Within GLLB-SC, SrSiN₂ (#122) (on the lattice of SrGeN2) is found to have a theoretical band gap of 5.5 eV. Experimentally, unstrained SrSiN2 (P21/c) has an optical gap of 4.2 eV (roughly, at an unstated temperature).
Ag₂BeGeS₄ (#82) was studied in HSE06, where its theoretical band gap equals 2.7 eV.
Within PBEsol, ordered MgAsS₂Br₀.₅Cl₀.₅ (#8) (on the lattice of Mg2Sb2S4BrCl) is found to have a theoretical band gap of 1.3 eV.
Na₂AgRbSeS (#44) was studied in DD-r2SCANH, where its theoretical band gap equals 2.1 eV.
Zr₃MgN (#221) was studied in PBEsol+SOC, where its theoretical band gap equals 0.0 eV.
LaMnBiO6 (P312) was studied in HSE06 (remark: not the ground state), where its theoretical band gap equals 3.3 eV.
RuCa₄ (#221) was studied in HISS, where its theoretical band gap equals 0.0 eV.
Within PBEsol, Sn₄PbMgSe₆ (#10) (+3.6% shear strain between [001] and [010]) is found to have a theoretical band gap of 0.0 eV.
Within LDA, YGe₂NbO₈ (#82) is found to have a theoretical band gap of 2.8 eV.
In3Ga2P2Sb3 (R3m) (on the lattice of In3Al2P2Sb3) was studied in HSE06, where its theoretical band gap equals 0.0 eV.
CdSr₂O₂ClBr (#107) was studied in DD-PBE0, where its theoretical band gap equals 3.2 eV.
CdSnSe2 (P4/mmm) (on the lattice of CdHgSe2) was studied in SCAN, where its theoretical band gap equals 0.0 eV.
Within evGW0@r2SCAN, K₄H₂ClBr (#10) (at 8 GPa) is found to have a theoretical band gap of 7.6 eV.
ordered NbGa₀.₅Al₁.₅ (#166) (at 6 GPa) was studied in BEEF-vdW, where its theoretical band gap equals 0.0 eV.
InSc₂N₃ (#11) was studied in HSE06, where its theoretical band gap equals 2.3 eV.
Within HSE06+D3(BJ), VSnS₄ (#160) (on the lattice of SnMoS4) is found to have a theoretical band gap of 0.0 eV.